Simulation summary

zinc-blende InP (F-43m) was studied in LDA, where its atomic volume equals 25 Å³/atom. Experiment gives it a volume of 25.27 Å³/atom (diffraction). Within HSE03, a neutral aluminum-site vacancy (V_Al) in a sheet of AlN (32 atoms per supercell) is found to have an EA of 4.3 eV. Within PBEsol, a (111)-oriented Na2O surface (Fm-3m, #225) (film thickness 9.6 Å) is found to have an average nearest-neighbor distance ⟨dNN⟩ of 2.396 Å, a distance between the top and bottom atomic planes of the slab of 8.013 Å and a min. internuclear distance of 2.395 Å. The (010) surface of InGaPAs (Cm) (8.1 Å film) was studied in HSE06@PBE, where its ionization potential (IP) equals 5.5 eV. ordered In0.5Al0.5N (Cm, #8) was studied in r²SCAN, where its computed band gap Eg equals 1.6 eV. In experiments on In0.5Al0.5N (alloy, wurtzite, P63mc), the optical gap is 2.56 eV (film, sputtered on sapphire, degenerate n-type 10^20-10^21 cm-3, Burstein-Moss shifted). a (010)-oriented monoclinic HfO2 surface (film thickness 7.7 Å) was studied in HSE06@PBE, where its ionization potential (IP) equals 5.0 eV. Within PBE, a neutral germanium-site vacancy (V_Ge) (site 6 of 15) in ordered Ge0.9375Si0.0625 (P3m1, #156) (48-atom supercell, Si-rich conditions) is found to have an E_f of 2.4 eV. A two-dimensional (2D) nanosheet of Bi3SbSeTe5 (Cm, #8) (2 layers thick) was studied in r2SCAN+D3(BJ) (remark: doubtful), where its EA equals 4.2 eV. Within PBEsol, ordered KCl0.6Br0.4 (Immm, #71) is found to have an incompressibility of 18 GPa. Within HSE06@PBE, the (100) surface of Ga3Al2P2As3 (Imm2) (4.0 Å film) is found to have a computed band gap Eg of 2.6 eV. SnTiO4 (Pmmm, #47) was studied in PBEsol, where its formation energy per atom equals -2.4 eV atom⁻¹. Within PBEsol, zircon-type ZrSiO4 is found to have an atomic volume of 11 Å³/atom. In experiments on it, the volume is 10.90 Å³/atom (diffraction).